DFT results

crystal; symmetry; system; method; remark; volume [Å³/atom]; lab value
Mg₂RuFeO₆; R3, no. 146; R3 configuration, 54% heteroatomic pairs; r²SCAN; -; 10.4; -
MgBi₂O₄; C2/m, no. 12; under an applied pressure of 6 GPa; r²SCAN0+SOC; -; 13.2; -
MgNa₂SnSe₄; I4̄, no. 82; -; GGA-PBEsol; -; 28.6; -
MnFePtCo; Imm2; -1.2% uniaxial strain along [100]; HSE06; doubtful: it relaxed to a cell whose proportions differ from the given one's by over 8%; 14.1; -
Sr₄CuAg₃Zn₂; Cm, no. 8; (001) in-plane biaxial strain of +2%; HSE06; -; 28.5; -
AuGeSb; F-43m; -; PET-OMat-S (machine-learned potential); -; 24.1; -
HgCu₈; I4/mmm, no. 139; -; GFN1-xTB (tight binding); -; 14.9; -
RuTi₂O₆; P312, no. 149; (0001) in-plane biaxial strain of -0.75%; PET-OMat-S (machine-learned potential); -; 10.5; -
V₂PdAg; P4/mmm, no. 123; -; LDA; -; 13.7; -
Ti5Ir4Al; P4/mmm; -; LDA; -; 14.5; -
NaGdSe₂; R3̄m, no. 166; -; HSEsol; -; 25.5; -
Be₂AlGaSi₂As₆; P1, no. 1; -; r²SCAN; -; 20.2; -
In₂C₃N₆; C2/m, no. 12; -; HSE06; -; 11.7; -
Ni2PdCuSn4; P-3m1; -; r²SCAN; -; 18.1; -
36H-carborundum; P3m1, no. 156; (0001) in-plane biaxial strain of -0.75%; CHGNet 0.3.0 (machine-learned potential); -; 10.4; unstrained SiC (P3m1): volume 10.33 Å³/atom (diffraction)
Ca₂BiTaO₆; C2/m, no. 12; -; r²SCAN; -; 14.0; -
InAl₂P₂As; P3m1, no. 156; -; PET-MAD-S 1.6 (machine-learned potential); -; 23.0; -
TaCo2; Fd-3m; at 12 GPa; GGA-PBEsol; -; 11.7; TaCo2 (Fd-3m) at ambient pressure: volume 12.59 Å³/atom (diffraction)
Zr₇TaSi₈; Cm, no. 8; -; PET-OMAD-S (machine-learned potential); -; 16.9; -
Pt₆In; R3̄, no. 148; -; HSE06; -; 15.9; -
Ag₂HgSnSTe₃; Cm, no. 8; (010) in-plane biaxial strain of +1.6%; GGA-PBEsol; -; 30.9; -
C₁₁H₁₃ClN₂O; P1̄, no. 2; under uniaxial strain of +1% in the [100] direction; r²SCAN+D4; -; 9.5; unstrained C11H13ClN2O (P-1): volume 9.93 Å³/atom (296 K, diffraction)
Ba₈Sn₃GeP₈; P1, no. 1; (001) in-plane biaxial strain of -1.6%; PET-OMat-S (machine-learned potential); -; 31.5; -
Sc2InAlN4; Cm; -; GGA-PBEsol; -; 10.9; -